When ordered Si0.5Ge0.5O2 (space group I4_1md, No. 109) (uniaxial strain ∥ [001]: -1%) is calculated with GGA-PBEsol, the ⟨ε_⊥⟩ is 0.343 %.

We ran PET-MAD-S 1.6 (machine-learned potential) on Cs2FBr (space group R-3m) (remark: without LO-TO splitting) and found that its maximum zone-center phonon frequency (no LO-TO splitting) is 155 cm^-1.

When B2Ir5MnSc2 (P4/mbm) is measured, a = 9.405, c = 3.043 Å (Ti3Co5B2 type, 298 K). When B2Ir5MnSc2 (space group P4/mbm, No. 127) is calculated with GGA-PBE, the cell parameter a is 9.390 Å and the unit cell dimension c is 3.082 Å.

We ran GW (G0W0@PBEsol) on InLiO2 (space group P4/nmm, No. 129) and found that its theoretical E_g^dir is 2.643 eV.

Experimentally, unstrained MgO3Si (enstatite, Pbca) has a density of 3.18 g/cm³. When MgO3Si (space group C2/m, No. 12) ((100) plane strained biaxially by +1.5%) is calculated with LDA, the cell parameter a is 12.17 Å, the unit-cell edge length b is 2.926 Å, the unit cell dimension c is 5.652 Å, the density is 3.378 g/cm3, the average nearest-neighbor distance is 1.705 Å and the shortest Si–neighbor distance in the first coordination shell is 1.598 Å.

We ran GGA-PBEsol on Na2O6OsV (space group R-3, No. 148) and found that its density is 5.997 g/cm3, its average nearest-neighbor distance is 1.998 Å, its cell parameter a is 5.313 Å, its unit cell dimension c is 13.02 Å and its mean distance between the vanadium site and the 6 closest atoms is 1.870 Å.

We ran LDA (VWN) on CrNbCN (space group R3m) and found that its net magnetization is 0.42 Bohr magnetons per atom.

We ran r²SCAN on Ge4SiSn (space group P2_1, No. 4) and found that its heat of formation is 0.04 eV atom⁻¹.

We ran GGA-PBE on CoCu3 (space group Cmmm) (+3% biaxial strain in the (001) plane, other dimensions held) and found that its net magnetization is 0.36 Bohr magnetons per atom.

When In4SSeTe2 (space group P3m1, No. 156) (uniaxial strain ∥ [11-20]: +1%) is calculated with PBE+D3, the volume is 32.7 Å³ per atom.

We ran GGA-PBEsol on Cs2I6InK (space group Fm-3m, No. 225) and found that its electron band mass is 0.31 m_e.

We ran GGA-PBE on B2 CuPd and found that its Drude plasma energy ħω_p averaged over directions is 5.688 eV, its orientation-averaged ρλ product is 9.530 10⁻¹⁶ Ω m² and its Poisson's ratio (Voigt–Reuss–Hill average) is 0.367.

When W3MoS8 (space group Imm2) (+1% biaxial strain in the (010) plane) is calculated with GGA-PBE, the hole effective mass (harmonic mean over directions) is 0.618 m_e.

Experimentally, Pt3Y (Pm-3m) has a = 4.076 Å (diffraction). We ran GGA-PBEsol on AuCu3-type Pt3Y and found that its density is 16.73 g/cm3, its average nearest-neighbor distance is 2.871 Å, its cell parameter a is 4.060 Å and its mean distance between the yttrium site and the 12 closest atoms is 2.871 Å.

We ran PET-MAD-S 1.6 (machine-learned potential) on WZrTe4 (space group P-6m2) (remark: doubtful: it includes the strain energy of another functional's geometry) and found that its heat of formation is -0.48 eV atom⁻¹.

We ran GGA-PBEsol on CoO6RuV2 (space group R3, No. 146) ((0001)-plane biaxial strain: +2%, cell clamped out of plane) and found that its electronic DOS in a window of about ±0.2 eV centered on the Fermi energy is 0.540 states/eV per atom, its spin polarisation in the vicinity of the Fermi level is 99.73 % and its maximum atom-resolved spin moment is 1.022 μB.

When a freestanding sheet of Se2Ti (fixed SnSe2 cell) is calculated with GGA-PBEsol, the lowest ω_opt(Γ) (< 0 if imaginary) is -77.75 cm^-1.

We ran GGA-PBEsol on NbO4V (space group Cmmm, No. 65) ((010) plane strained biaxially by +1%) and found that its volume is 10.9 Å³ per atom.

When C2NbV (space group P-6m2, No. 187) is calculated with r²SCAN, the electronic DOS in a window of about ±0.2 eV centered on the Fermi energy is 0.486 states/eV per atom, the mean magnitude of the group velocity on the Fermi surface is 3.442 10⁵ m/s, the spin polarisation in the vicinity of the Fermi level is 8.66 % and the maximum atom-resolved spin moment is 0.852 μB.

We ran MACE-MPA-0 (machine-learned potential) on Os3Pb2Sm (space group P6/mmm, No. 191) (under 3 GPa) and found that its volume is 20.5 Å³ per atom.

We ran r²SCAN on C2TaTi (space group Pmmn, No. 59) (uniaxial strain ∥ [100]: +1.6%) (remark: without LO-TO splitting) and found that its maximum zone-center phonon frequency (no LO-TO splitting) is 662 cm^-1.

We ran GGA-PBE on Cs6Se6SnZn (space group Cm, No. 8) and found that its electron band mass is 0.42 m_e.

We ran mBJ on Ge2O6SiZr (space group Pmm2, No. 25) and found that its electron band mass is 0.45 m_e.

We ran r²SCAN on a sheet of HfSeO (+0.5% biaxial strain in its plane) (remark: doubtful) and found that its electron affinity (EA) is 2.26 eV.